| formula | symmetry | system | method | remark | cell volume per atom [Å³ per atom] | observed |
|---|---|---|---|---|---|---|
| AlWMo2 | P2/m | -0.8% biaxial strain in the (100) plane | PET-OMat-S (machine-learned potential) | - | 15 | - |
| Ti₃SeS₂ | P6̄m2 | - | DFT-PBEsol | - | 15 | - |
| Co₃Pt₄Fe | P4̄m2 | -0.75% biaxial strain in the (001) plane | DFT-PBEsol | - | 13 | - |
| Ga2AsBi | P-4m2 | at 0.5 GPa | PET-OMat-S (machine-learned potential) | doubtful: it relaxed to a cell whose proportions differ from the given one's by over 8% | 23 | - |
| rutile GeO2 | P42/mnm | - | DFT (LDA) | - | 9 | volume 9.21 Å³/atom (diffraction) |
| rock-salt ZrC | Fm-3m | - | DFT-PBE | - | 13 | volume 12.98 Å³/atom (298 K, diffraction) |
| D019 SnTi₃ | - | - | PET-OMAD-S (machine-learned potential) | - | 17 | - |
| HfTi2C3 | I4/mmm | - | MACE-MPA-0 (machine-learned potential) | - | 11 | - |
| Cr₅Te₈ | C2/m | - | MACE-MPA-0 (machine-learned potential) | doubtful: it relaxed to a cell whose proportions differ from the given one's by over 8% | 26 | - |
| α-Zn3P2 | P42/nmc | +1.6% biaxial strain in the (001) plane | PET-OMAD-S (machine-learned potential) | - | 18 | unstrained Zn3P2 (P42/nmc): volume 18.59 Å³/atom (diffraction) |
| TiTaWAl9 | Fmm2 | - | PET-OMat-S (machine-learned potential) | - | 16 | - |
| B2 AlIr | - | - | DFT-PBE | - | 14 | - |
| Ti2AlGaO6 | R3 | - | PET-OMat-S (machine-learned potential) | - | 10 | - |
| face-centered cubic Pb | - | - | DFT-PBEsol | - | 30 | volume 30.33 Å³/atom (diffraction) |
| matlockite (PbFCl) | P4/nmm | - | DFT-PBEsol | - | 20 | volume 20.31 Å³/atom (diffraction) |
| PtTe2 | P-3m1 | - | DFT (LDA) | - | 24 | volume 24.43 Å³/atom (diffraction) |
| zincblende ZnSe | F4̄3m | - | MACE-MPA-0 (machine-learned potential) | - | 24 | volume 22.76 Å³/atom (diffraction) |
| Mo2Se3Te | P3m1 | - | MACE-MPA-0+D3(BJ) (machine-learned potential) | - | 21 | - |
| ZnCdO₂ | P3m1 | - | PET-OMAD-S (machine-learned potential) | - | 14 | - |
| Ni₂FeGe | P4/mmm | +2% biaxial strain in the (001) plane | DFT-r2SCAN | not the ground state; doubtful | 12 | - |
| ReWO₆ | Pmma | +1% uniaxial strain along [100] | DFT-PBEsol | - | 13 | - |
| TiPbCu₂O₄ | I4̄m2 | - | DFT-PBE | - | 13 | - |
| TiO2 | P42/nmc | - | BLYP | - | 11 | TiO2 (P42/mnm): volume 10.40 Å³/atom (diffraction) |
| HfSSe | Pm | -0.5% biaxial strain in the (001) plane | PBE+D3(BJ) | - | 23 | - |
| Nb₃AsP₂ | Cm | +3% biaxial strain in the (001) plane | DFT-PBEsol | - | 17 | - |
| HfN | P6₃/mmc | -2% biaxial strain in the (0001) plane | DFT-PBE | - | 11 | unstrained HfN (Fm-3m): volume 11.53 Å³/atom (diffraction) |
| Ti₂Na₂Sb₂O | I4/mmm | -2.4% biaxial strain in the (001) plane | DFT-PBE | - | 20 | unstrained Ti2Na2Sb2O (I4/mmm): volume 20.40 Å³/atom (diffraction) |
| Ta₂PSbS₂ | Cm | - | PET-OMAD-S (machine-learned potential) | - | 19 | - |
| GaInSSe | R3m | -3% uniaxial strain along [11-20] | MACE-MPA-0+D3(BJ) (machine-learned potential) | - | 26 | - |
| NaGeI3 | Pm-3m | - | rVV10+SOC | - | 41 | - |
| PtWS₂Se₂ | C2/m | - | rVV10 | - | 21 | - |
| FeNi₃ | R3̄m | -0.5% biaxial strain in the (11-20) plane | PET-OMat-S (machine-learned potential) | - | 11 | unstrained FeNi3 (Pm-3m): volume 11.14 Å³/atom (diffraction) |